Calculated properties

DFT (PBEsol) run on VRh2Sn in I4/mmm, +1% biaxial strain in the (001) plane finished: volume = 15 Å³ per atom [experiment: unstrained VRh2Sn (I4/mmm): volume 15.04 Å³/atom (diffraction)]
SevenNet-l3i5 (machine-learned potential) run on orthorhombic HfGe2TiO8 in Pmm2, No. 25 (remark: doubtful: it relaxed to a cell whose proportions differ from the given one's by over 8%) finished: volume = 13 Å³ per atom